Q: What does DFT-r2SCAN give for Ba2OsAs2 [I4/mmm]?
A: The total magnetic moment per atom is 0.07 μ_B/atom.

Q: What does v2-sregTM give for MnMo7 [P4/mmm] (+1.6% biaxial strain in the (100) plane, other dimensions held) (remark: doubtful: the run may have ended in a false, metastable or unconverged electronic or spin state)?
A: The total magnetic moment per atom is 0.25 μ_B/atom.

Q: What does DFT (LDA) give for CrMn2I6 [C2/m]?
A: The total magnetic moment per atom is 1.55 μ_B/atom.

Task: estimate the DFT-r2SCAN result for Fe5CoSi2 [P-4m2].
Answer: total magnetic moment per atom 1.52 μ_B/atom

Q: What does DFT-HSE06 give for MoMnF5 [C2/c]?
A: The total magnetic moment per atom is 0.29 μ_B/atom.

Q: What does vdW-DF2 give for CaMnO3 (calcium manganate) [Cmcm]?
A: The total magnetic moment per atom is 0.60 μ_B/atom.

Task: estimate the DFT-HSE06 result for CoRuAg14 [Cmmm].
Answer: total magnetic moment per atom 0.23 μ_B/atom

Task: estimate the DFT-PBEsol result for Co3Pt2Cu [C2/m].
Answer: total magnetic moment per atom 0.95 μ_B/atom

Q: What does r2SCAN+rVV10 give for VSnTeS2Se [Cm]?
A: The total magnetic moment per atom is 0.22 μ_B/atom.

Task: estimate the EV93 result for BaMnSb2 [P4/nmm].
Answer: total magnetic moment per atom 0.00 μ_B/atom

Task: estimate the rVV10 result for MnC18N5H16O4 [P-1] (+4.5% [001] uniaxial strain, lateral dimensions fixed).
Answer: total magnetic moment per atom 0.09 μ_B/atom

Task: estimate the TM result for MnCr2PbSe6 [R3].
Answer: total magnetic moment per atom 0.90 μ_B/atom

Task: estimate the TASK result for MnTe (manganese(II) telluride) [P4_2/mnm] (remark: not the ground state).
Answer: total magnetic moment per atom 2.50 μ_B/atom

Q: What does DFT-HSE06 give for Co2B [I4/mcm] (at 7.5 GPa)?
A: The total magnetic moment per atom is 0.97 μ_B/atom.
As measured, Co2B (I4/mcm) has a net moment of 0.54 μB/atom (at a low temperature, by magnetometry, on a single crystal).

Task: estimate the DFT-r2SCAN result for D019 MoCo3 [P6_3/mmc].
Answer: total magnetic moment per atom 0.48 μ_B/atom

Task: estimate the DFT-r2SCAN result for AgTlMnTe2 [F222] (at 0.5 GPa).
Answer: total magnetic moment per atom 0.00 μ_B/atom